[DFT-r2SCAN] PbRb₂Se₂O₈ [R3̄m]: volume = 16 Å3/atom
[DFT-HSE06] PtSn [Pm-3m]: volume = 19 Å3/atom; vs experiment: PtSn (P63/mmc): volume 19.91 Å³/atom (diffraction)
[DFT-HSE06] In₂ScBN₄ [R3m]: calculated density = 5.486 g cm⁻³, average distance from each atom to its closest neighbor = 1.920 angstrom, lattice parameter along the a axis = 3.333 angstrom, c lattice constant = 32.23 angstrom, average In-site bond length (4 nearest neighbors) = 2.106 angstrom
[DFT-r2SCAN] Zn₂GeSnAs₄ [I4̄2m]: formation energy per atom = -0.2 eV per atom
[PET-OMat-S (machine-learned potential)] SnPtS4 [P2/c]: formation energy per atom = -0.4 eV per atom
[OFR2] InYCO [P6₃mc]: effective mass of electrons = 0.27 m_e
[HSE06+D3] H2GaCl5 [P1]: lattice parameter along the a axis = 5.347 angstrom, lattice constant b = 6.684 angstrom, c lattice constant = 6.769 angstrom, calculated density = 2.001 g cm⁻³, average distance from each atom to its closest neighbor = 1.700 angstrom
[DD-r²SCANH] elpasolite ScNaCs₂Cl₆, -1% (001) biaxial strain: calculated smallest direct gap = 7.655 eV
[r²SCAN+D3(BJ)] ZrTi₃S₃Se₅ [Cm]: average Ti-site bond length (6 nearest neighbors) = 2.514 angstrom
[r²SCAN+rVV10] MnCa₂I₆ [P3̄1m], under 1 GPa: magnetic moment per atom = 0.6 Bohr magnetons per atom
[PET-OMat-S (machine-learned potential)] C15 Co₂Hf: compression modulus = 169 GPa; vs experiment: bulk modulus 167 GPa
[DFT-r2SCAN] Fe₂HfGe [Fm3̄m] (remark: doubtful): effective mass of electrons = 1.30 m_e
[DFT-r2SCAN] CGe₁₃Si₂ [P3m1], +1% (0001) biaxial strain: lattice parameter along the a axis = 3.939 angstrom, c lattice constant = 25.57 angstrom, calculated density = 4.894 g cm⁻³, average distance from each atom to its closest neighbor = 2.366 angstrom, d_min(C–first shell) = 2.012 angstrom, longest C bond length in the first coordination shell = 2.012 angstrom
[PET-OMAD-S (machine-learned potential)] Cu2CdGeTe4 [I-42m], +2.4% biaxial strain in the (001) plane: E_strain = 5.342 meV/atom, mean in-plane normal stress in the tension-positive convention = 1.241 GPa
[WC] Zn₂CdMg₂Se₅ [I4̄m2]: compression modulus = 58 GPa
[DFT-r2SCAN] AlIn₂P₃ [Imm2], in the In₂AlAs₃ lattice: direction-averaged hole mass m_h (harmonic mean) = 0.208 m_e
[DFT-HSE06] Ca3CuN2O [P4/mmm], +1% uniaxial strain along [001]: calculated VBM–CBM gap = 0.0 eV
[mBEEF] Ga₄Pd₃RuSr₂ [P4̄m2]: density of states within about 0.2 eV of the Fermi energy = 0.411 states/eV per atom
[optPBE-vdW] Pt₁₀TiZrP₂ [I4/mmm], in the TiAlPt₁₀P₂ lattice: density of states within about 0.4 eV of the Fermi energy = 0.512 states/eV per atom
[DFT-r2SCAN] Cd2ZnS2Se [P3m1], at 6 GPa: calculated smallest direct gap = 1.214 eV
[SevenNet-l3i5 (machine-learned potential)] Ag₃Pd₂ [R3̄m]: compression modulus = 119 GPa
[DFT-HSE06] PdSi [P6₃/mmc], under 3 GPa (remark: doubtful: it includes the strain energy of another functional's geometry): ΔH relative to Pnma = 193.2 meV/atom
[DFT-r2SCAN] Ge₄SSeTe₂ [C2/m]: formation energy per atom = 0.0 eV per atom
[MACE-MPA-0 (machine-learned potential)] Mo4AlRuN2 [P-6m2], -1% uniaxial strain along [11-20]: E_strain = 0.994 meV/atom, uniaxial stress σ (positive in tension) = -2.576 GPa
[DFT-r2SCAN] CS₁₄ [R3̄m]: direction-averaged hole mass m_h (harmonic mean) = 2.951 m_e
[DFT-HSE06] Hg₂Zn₂SSe₂Te [Amm2], in the Zn₂Cd₂SSe₂Te lattice: average distance from each atom to its closest neighbor = 2.502 angstrom, average Hg-site bond length (4 nearest neighbors) = 2.671 angstrom
[DFT-r2SCAN] YAsS [Pnma]: formation energy per atom = -1.8 eV per atom
[r²SCAN+rVV10] C₃H₆O [P2₁/c], under 1.5 GPa: volume = 7 Å3/atom; vs experiment: C3H6O (P21/c) at ambient pressure: volume 8.99 Å³/atom (240 K, diffraction)
[DFT-r2SCAN] Ge₃AsO₄F₃ [R3], under 8 GPa: calculated VBM–CBM gap = 3.8 eV
[DFT-HSE06] In₃ZnAsSe₄ [P1], ordered P1 structure with 50% unlike-atom pairs: volume = 28 Å3/atom
[SevenNet-0 (machine-learned potential)] TaHfScO₆ [P3̄1c] (remark: without LO-TO splitting): highest-frequency Γ mode without LO–TO splitting = 676 cm-1
[SCAN] GaCo₂Ta [P4/mmm]: magnetic moment per atom = 0.5 Bohr magnetons per atom